Simulation summary

Compound	Space group	System	measured	Method	Result
Sn3PO4F3	R3	-	band gap = 4.31 eV (powder, 295 K, diffuse reflectance)	r2SCAN+rVV10	theoretical band gap 4.11 eV
LiScO2	I41/amd	-	-	r2SCAN meta-GGA	net magnetic moment 0.00 μB per atom
Cd2Cl5CN	Cm	-	-	r2SCAN+rVV10 with independent particles and HSE06's gap, at long wavelengths	long-wave birefringence by independent particles 0.510; long-wave refractive index by independent particles 1.78
AlNaS2	I4/mcm	-	-	r2SCAN+rVV10	density 2.42 g/cm³; energy above competing phases 31 meV/atom; cohesive energy 4.14 eV/atom
CuMgGe	Pnma	-	-	r2SCAN+rVV10	density 5.61 g/cm³; energy above competing phases 28 meV/atom; cohesive energy 3.51 eV/atom; states at Fermi level 0.30 per eV per atom
HgNa2SiTe4	I-42m	-	-	HSE06 hybrid DFT	theoretical band gap 1.06 eV
ThTe4	I4/mmm	-	-	rev-vdW-DF2	density 7.74 g/cm³; energy above competing phases 42 meV/atom; states at Fermi level 0.54 per eV per atom
WSrO4	I4_1/amd	temperature: 300	-	Boltzmann equation in PET-MAD, on a structure that the potential relaxed and DFT didn't	share of the lattice thermal conductivity that is tunnelling between modes at 300 K by the Boltzmann equation in a learned potential 10 %; share of the heat-carrying phonons' scattering that is by four-phonon collisions at 300 K by the Boltzmann equation in a learned potential 19 %; free path beyond which half of the heat is carried at 300 K by the Boltzmann equation in a learned potential 13.7 nm